Simulation summary

[r2SCAN+rVV10] FeSe [Cmme]: DOS near E_F (about ±0.4 eV) = 0.378 states/eV per atom, largest on-site spin moment = 2.673 μ_B
[PET-OMat-S (machine-learned potential)] NiWO4 [P2/c], -3% biaxial strain in the (100) plane: average volume per atom = 11 Å³ per atom; vs experiment: unstrained NiWO4 (P2/c): volume = 10.65 Å³/atom (diffraction)
[PBE+D3(BJ)] tetragonal BaSnF4 [P4/nmm, #129], -2.4% biaxial strain parallel to (001): m_e* = 0.65 m0
[LDA] Fe2Ni4GeSi [P4/mmm]: DOS near E_F (about ±0.2 eV) = 1.189 states/eV per atom, spin polarization near the Fermi level = -58.75 %, largest on-site spin moment = 2.089 μ_B
[r²SCAN] orthorhombic Ta3NbRu4 [Pmmm, #47]: ΔE_f = -0.3 eV per atom
[GFN1-xTB (tight binding)] trigonal Ga3Al3P5As [P3m1, #156]: lowest zone-centre optic mode frequency (negative when imaginary) = 41.93 cm-1
[HSE06@PBE] Bi6Te5Se [P3m1], -2% biaxial strain in the (0001) plane (remark: doubtful: the k-points may have missed a band edge, or a crossing of bands): calculated lowest direct band-gap energy E_dir = 0.281 eV
[r²SCAN] tetragonal CeRu2Si2 [I4/mmm, #139], -1% biaxial strain parallel to (001): energy difference ΔE with respect to the unstrained lattice = 4.017 meV/atom, avg. in-plane stress (+ = tension) = -3.596 GPa
[LDA] monoclinic YSc2N3 [C2/m, #12], -0.75% uniaxial deformation along [010]: longest Sc bond length in the first coordination shell = 2.292 Å, mean transverse strain ε_trans = 0.156 %
[PBEsol] In3SbSe3Te3 [Cm]: ΔE_f = -0.3 eV per atom
[PBE] cubic BiSb [Fm-3m, #225]: bulk modulus B = 51 GPa
[r2SCAN0] CaMgCl4 [C2/m], -1% uniaxial strain along [010]: calculated lowest direct band-gap energy E_dir = 7.648 eV